LDA gives Pb2SnTiO6(1 0 0) surface (I4/m) (11.4 Å slab) an electron affinity χ of 4.33 eV.

PW91 predicts that InGaAsSb(11-20) surface (P3m1) (4.4 Å slab) has an electron affinity χ of 3.57 eV.

PBE gives a film, in (110) orientation, of gallium(III) nitride (GaN) (around 10 angstroms thick, outermost gallium swapped out for indium) an electron affinity χ of 4.26 eV.

HSE06@PBE gives the (100) surface of Ga3As2Sb (Imm2) (6.2 Å film) an electron affinity χ of 4.49 eV.

PBE+D3(BJ) gives a nanosheet of WMoS2Se2 (Cm) (2-layer slab) (remark: doubtful) an electron affinity χ of 3.84 eV.

PBEsol predicts that CaMg2Sb2(0001) surface (P-3m1) (14.9 Å slab) has an electron affinity χ of 2.80 eV.

HSE06 gives a nanosheet of BiSbS3 (R3m) (2-layer slab) (remark: doubtful) an electron affinity χ of 5.04 eV.

PBE+D3(BJ) gives a (0 1 0) slab of silicon dioxide (SiO2) (Cc) (4.4 Å slab) an electron affinity χ of 2.98 eV. When SiO2 (phase not stated) is measured, the electron affinity is 0.9 eV.

HSE06 predicts that La2YScO6(0 1 0) surface (Cm) (3.7 Å slab) has an electron affinity χ of 1.09 eV.

LDA predicts that a nanosheet of α-germanium monoselenide (3-layer slab) has an electron affinity χ of 3.93 eV. In the lab, GeSe (Pnma) shows an electron affinity of 4.27 eV (ionisation energy less the band gap).

r²SCAN+D3(BJ) predicts that a (1 0 0) slab of sodium zinc antimonide (NaZnSb) (P4/nmm) (11.0 Å slab) has an electron affinity χ of 3.48 eV.

r²SCAN gives a (1 0 0) slab of hafnium germanate (HfGeO4) (Cmmm) (6.6 Å slab) an electron affinity χ of 6.07 eV.

PBEsol gives InAl2P2As(0 1 0) surface (Imm2) (12.0 Å slab) an electron affinity χ of 4.49 eV.

r²SCAN+D4 gives a nanosheet of InSb3Se2Te4 (Pm) (2-layer slab) (remark: doubtful) an electron affinity χ of 4.45 eV.

PBEsol predicts that the (100) surface of BaH2 (Pnma) (9.9 Å film) has an electron affinity χ of 2.04 eV.

PBE gives a nanosheet of HfPt3S3Te2Se3 (remark: doubtful) an electron affinity χ of 4.58 eV.

PBE+D3 gives a nanosheet of SnHgSe2 (Cm) (2-layer slab) an electron affinity χ of 4.52 eV.

r²SCAN predicts that rutile titania(1 0 0) surface (P42/mnm) (11.5 Å slab) has an electron affinity χ of 5.54 eV. Experiment gives TiO2 (rutile, P42/mnm) an electron affinity of 3.9 eV (approximate).

PBE predicts that a sheet of MoS2 has an electron affinity χ of 4.28 eV.

PBEsol gives CaSc2ZrO6(0 1 0) surface (P21/c) (10.3 Å slab) an electron affinity χ of 3.44 eV.

PBEsol predicts that a (11-20) slab of cadmium tin arsenide (CdSnAs2) (R-3m) (4.0 Å slab) has an electron affinity χ of 3.96 eV. In experiments on CdSnAs2 (I-42d), the electron affinity is 4.9 eV.

HSE06@PBE predicts that the (11-20) surface of GaAlPSb (R3m) (4.1 Å film) has an electron affinity χ of 3.42 eV.

PBE gives ordered Si0.5Sn0.5(1 0 0) surface (Pmm2) (10.7 Å film with H-terminated surfaces) an electron affinity χ of 3.69 eV.

PBEsol gives PbCdSnTe3(11-20) surface (P3m1) (6.6 Å slab) (remark: doubtful: the cell's symmetry or starting geometry may have kept it from a lower structure) an electron affinity χ of 4.34 eV.

PBEsol predicts that KScSTe(11-20) surface (R3m) (4.1 Å slab) has an electron affinity χ of 2.98 eV.

r²SCAN gives ordered Ge0.75Si0.25(11-20) surface (P3m1) (6.0 Å film with H-terminated surfaces) an electron affinity χ of 3.02 eV.

r²SCAN+rVV10 gives a nanosheet of hafnium pentatelluride (HfTe5) (remark: doubtful: the k-points may have missed a band edge, or a crossing of bands) an electron affinity χ of 4.41 eV.

revPBE predicts that a (110) film of ScN (about 10 Å thick) has an electron affinity χ of 2.38 eV.

PBE gives ScGaO3(1 0 0) surface (C2/m) (12.7 Å slab) an electron affinity χ of 3.08 eV.

PBEsol predicts that the (11-20) surface of GaAlO3 (R3m) (6.2 Å film) has an electron affinity χ of 4.49 eV.

PBE gives ordered Si0.5Ge0.5(0 1 0) surface (Pmm2) (21.8 Å film with H-terminated surfaces) an electron affinity χ of 3.69 eV.

PBEsol predicts that B1 table salt(0 0 1) surface (11.2 Å slab) has an electron affinity χ of 1.69 eV. When NaCl (Fm-3m) is measured, the electron affinity is 0.5 eV.